DFT results

Q: What does DFT (LDA) give for the (11-20) surface plane of ordered Ga0.8Al0.2P [R3m] (thickness t = 3.8 Å)?
A: The E_vac − E_CBM is 3.8 eV.

Q: What does HSE06@PBE give for ordered Ge0.8Si0.2 [C2/m]?
A: The calculated Eg is 0.9 eV.
Measurements on Ge0.8Si0.2 (diamond, random alloy, Fd-3m) find a band gap of 0.85 eV (300 K).

Q: What does DFT-PBE give for Nb2SC MAX phase?
A: The near-Fermi-level density of states (DOS, window half-width ≈ 0.2 eV) is 0.415 states/eV per atom.

Task: estimate the DFT-PBE result for the (110) surface plane of ordered Hf0.5Ti0.5N [P4/mmm] (thickness t = 4.4 Å).
Answer: surface energy per unit area 1.4 J/m²

Task: estimate the DFT-HSE06 result for the (010) surface plane of In3P2Sb [Imm2] (thickness t = 12.9 Å).
Answer: E_vac − E_CBM 3.8 eV

Task: estimate the DFT (LDA) result for the (010) surface plane of Ta2VCN2 [Amm2] (thickness t = 4.5 Å).
Answer: ⟨dNN⟩ 1.904 angstrom, extent of the slab's atomic coordinates along the surface normal 3.243 angstrom and smallest interatomic separation 1.825 angstrom

Q: What does PET-OMat-S (machine-learned potential) give for TaGe2Sb [R3m] (remark: doubtful: it relaxed to a cell whose proportions differ from the given one's by over 8%)?
A: The formation energy from the elements is 0.2 eV atom⁻¹.

Q: What does DFT-PBEsol give for the (010) surface plane of FeNiB [Ima2] (thickness t = 7.5 Å)?
A: The work function Φ is 4.0 eV.

Q: What does optB88-vdW give for the (10-10) surface plane of Ti2CN [P-3m1] (thickness t = 10.4 Å)?
A: The near-Fermi-level density of states (DOS, window half-width ≈ 0.2 eV) is 0.576 states/eV per atom.

Q: What does HSE06@PBE give for the (001) surface plane of rutile SnO2 (thickness t = 6.4 Å)?
A: The calculated direct band gap is 2.428 eV.
In the lab, SnO2 (P42/mnm) shows a band gap of 3.5 eV (n-type electrode).

Task: estimate the DFT-PBEsol result for ZrGeSi2N4O2 [P1].
Answer: mean interatomic distance between zirconium and its 4 nearest neighbouring atoms 2.029 angstrom

Task: estimate the DFT-PBE result for LaLuAl2O6 [R3] (remark: doubtful).
Answer: average electron effective mass 5.77 m0

Q: What does DFT-PBE give for a Ge-for-As substitution (site 6 of 6) in In7AlP2As6 [Pm] (doped with 8.33% germanium)?
A: The calculated HOMO-LUMO energy gap ΔEHL is 0.000 eV.

Q: What does PET-OMat-S (machine-learned potential) give for the (11-20) surface plane of InGa3AlP5 [R3m] (thickness t = 3.9 Å)?
A: The surface energy per unit area is 0.6 J/m².

Q: What does DFT (LDA) give for the neutral Ti vacancy (14-fold site) in Ti4NbReIr2 [R-3m] (32-atom supercell)?
A: The near-Fermi-level density of states (DOS, window half-width ≈ 0.4 eV) is 0.600 states/eV per atom.

Q: What does r2SCAN+rVV10 give for a sheet of Hf3ZrSe8 [P-3m1] (2 layers)?
A: The average electron effective mass is 0.35 m0.

Task: estimate the DFT-PBEsol result for a C-for-P substitution in CaCd2P2 [P-3m1] (1 of 12 replaced).
Answer: substitution energy E_sub 3.8 eV

Q: What does DFT-PBE give for ordered Ga0.8Al0.2As [Cm]?
A: The formation energy from the elements is -0.4 eV atom⁻¹.

Task: estimate the RPBE result for the (11-20) surface plane of Ga2AlPSb2 [P3m1] (thickness t = 6.3 Å).
Answer: VBM depth below vacuum 4.9 eV

Task: estimate the DFT-PBEsol result for the (110) surface plane of TaRu2Al [P4/mmm] (thickness t = 4.4 Å).
Answer: work function Φ 4.9 eV

Task: estimate the SCAN result for Ga2SbP [P-4m2] (remark: doubtful: it includes the strain energy of another functional's geometry).
Answer: energy relative to the composition-weighted average of GaP and GaSb in their F-43m forms 80.66 meV per atom

Task: estimate the DFT-r2SCAN result for Y2TaNbO8 [C2].
Answer: formation energy from the elements -3.5 eV atom⁻¹

Q: What does DFT-r2SCAN give for Y2O2Te [I4/mmm]?
A: The calculated Eg is 1.4 eV.

Task: estimate the PET-OMat-S (machine-learned potential) result for Hf2ZrC3 [P-3m1].
Answer: formation energy from the elements -1.0 eV atom⁻¹

Q: What does SCAN give for a Bi-for-Sn substitution in ordered Sn0.125Ge0.625Si0.25 [P3m1] (1 of 4 replaced) (remark: doubtful)?
A: The near-Fermi-level density of states (DOS, window half-width ≈ 0.4 eV) is 0.121 states/eV per atom.

Q: What does BLYP give for Hf2ZrTiO8 [I-4]?
A: The formation energy from the elements is -3.6 eV atom⁻¹.

Task: estimate the DFT-PBE result for ordered Hf0.5Zr0.5O2 [Pc].
Answer: lattice parameter a 5.175 angstrom, b 5.227 angstrom and c 5.365 angstrom

Task: estimate the PBE0@PBE result for a neutral Ca antisite on the Mg site in CaMgO4 [P2_1/c] (24-atom supercell).
Answer: calculated largest eigenvalue gap in the neighborhood of the Fermi level 6.444 eV and calculated HOMO-LUMO energy gap ΔEHL 6.444 eV

Task: estimate the DFT-PBEsol result for the (100) surface plane of tetragonal rutile VO2 (thickness t = 9.1 Å) (remark: doubtful).
Answer: near-Fermi-level density of states (DOS, window half-width ≈ 0.2 eV) 0.692 states/eV per atom

Task: estimate the MACE-MPA-0+D3(BJ) (machine-learned potential) result for a free-standing 2D crystal of Y2Bi2Se3Te3 [Cm] (thickness 1 layer).
Answer: cleavage energy Ecl 0.4 J/m²

Task: estimate the DFT-PBE result for the (111) surface plane of diamond cubic Sn (18.8 Å film with H-terminated surfaces) (remark: doubtful: it includes the strain energy of another functional's geometry).
Answer: surface energy referenced to the bulk and molecular H2 0.406 J/m²

Q: What does revPBE+D3(BJ) give for the (0001) surface of K3P [P63/mmc] (10.1 Å film)?
A: The VBM depth below vacuum is 1.9 eV.